First-principles data

r²SCAN run on GaLu3O6 in R3 finished: calculated E_g (direct) = 4.482 eV
HSE06@PBE run on AgBrClNa in R3m, under biaxial strain of +3% in the (0001) plane finished: calculated E_g (direct) = 3.597 eV
GGA-PBEsol run on O9Pb3Ti2Zr in P4mm finished: calculated E_g (direct) = 2.068 eV
HSE run on CuO2Sc in R3m, same cell size and shape as CuGaO2 finished: calculated E_g (direct) = 1.128 eV; vs measured: unstrained CuO2Sc (3-layer polytype, R-3m): optical gap = 3.88 eV (powder, UV-vis absorption spectra)